Computed values

We ran PBEsol on Ag9Pd (P4/m) and found that its volume per atom is 16.4 Å³ per atom.
We ran PBEsol on TmAuGe (P63mc) and found that its volume per atom is 20.2 Å³ per atom.
Experiment gives VRu (Pm-3m) a volume of 13.50 Å³/atom (diffraction). When B2 VRu (Pm-3m) is calculated with LDA, the volume per atom is 12.9 Å³ per atom.
When Al2NiCu2 (I4/mmm) is calculated with MACE-MPA-0 (machine-learned potential), the volume per atom is 12.4 Å³ per atom.
As measured, unstrained Cs2TlCl5 (Pnma) has a volume of 32.49 Å³/atom (diffraction). We ran LAK on Cs2TlCl5 (I4mm) (uniaxially strained by +1.5% along [110]) and found that its volume per atom is 36.4 Å³ per atom.
When MgZn3Se4 (Cm) (Cm ordering, 42% unlike pairs) is calculated with r²SCAN, the volume per atom is 23.6 Å³ per atom.
Experiment gives AgAlO2 (P63/mmc) a volume of 11.09 Å³/atom (diffraction). When delafossite silver aluminate (R-3m) is calculated with r²SCAN, the volume per atom is 11.0 Å³ per atom.
When La3Au2Sn4 (C2/m) is calculated with PBEsol, the volume per atom is 26.9 Å³ per atom.
When ZrCoGe (Pnma) is calculated with MACE-MPA-0 (machine-learned potential), the volume per atom is 15.7 Å³ per atom.
We ran PBEsol on Rh4Ni3 (Cm) (P = 2.5 GPa) and found that its volume per atom is 12.2 Å³ per atom.
We ran MACE-MPA-0 (machine-learned potential) on Sr2CaMgCl8 (Cmmm) and found that its volume per atom is 29.9 Å³ per atom.
When Cs2N3Br (P4/mbm) is calculated with SevenNet-0 (machine-learned potential), the volume per atom is 29.7 Å³ per atom.
We ran PBEsol on Ti3AuIn2 (P4/mmm) (under biaxial strain of +3% in the (001) plane) and found that its volume per atom is 18.2 Å³ per atom.
When Kr (krypton) (Fm-3m) (P = 1.5 GPa) is calculated with CHGNet 0.3.0+D3(BJ) (machine-learned potential), the volume per atom is 32.0 Å³ per atom.
When KRbMnF5 (Pmmm) is calculated with HSE06, the volume per atom is 18.7 Å³ per atom.
We ran TM on Pb2SnSiSb4 (I-4) and found that its volume per atom is 27.0 Å³ per atom.
When Sr2CaAl7 (P-4m2) is calculated with HSE06, the volume per atom is 24.6 Å³ per atom.
We ran r²SCAN on Hf2ZrTiO8 (Pmm2) and found that its volume per atom is 19.7 Å³ per atom.
We ran r²SCAN on Rh8Ni (I4/mmm) (P = 4 GPa) and found that its volume per atom is 13.3 Å³ per atom.
When NbPbAs (P4/nmm) is calculated with HSE06, the volume per atom is 20.8 Å³ per atom.
When InGa4P2As3 (Imm2) is calculated with GFN1-xTB (tight binding), the volume per atom is 23.6 Å³ per atom.
We ran r2SCAN+D3(BJ) on W3VS6Se2 (P3m1) and found that its volume per atom is 18.4 Å³ per atom.
We ran rVV10 on Ge2Sn3ZnO6 (P4mm) and found that its volume per atom is 16.9 Å³ per atom.
We ran r²SCAN on MnPt2Pd8 (C2/m) (AFM stacking of FM (010) layers) and found that its volume per atom is 14.9 Å³ per atom.
We ran PBEsol on Mn3Se4 (Fd-3m) (remark: not the ground state) and found that its volume per atom is 19.1 Å³ per atom.
When Wadsley–Roth Nb12WO33 is calculated with HSE06, the volume per atom is 13.7 Å³ per atom.
When α-KrF2 (I4/mmm) is calculated with LDA, the volume per atom is 15.8 Å³ per atom.
We ran PET-OMAD-S+D3(BJ) (machine-learned potential) on C5H4N2O3Se2 (P-1) (P = 3 GPa) and found that its volume per atom is 9.8 Å³ per atom.
When Ti3Ta5 (P4/mmm) is calculated with PBEsol, the volume per atom is 17.1 Å³ per atom.
We ran LDA on Ba3SrMg4 (P4/mmm) (uniaxially strained by +3% along [001]) and found that its volume per atom is 36.4 Å³ per atom.
We ran PBEsol on Al6GaP4As3 (R3m) (under biaxial strain of -0.8% in the (0001) plane) and found that its volume per atom is 21.2 Å³ per atom.
When ZnBAsO5 (P3121) is calculated with r²SCAN, the volume per atom is 10.3 Å³ per atom.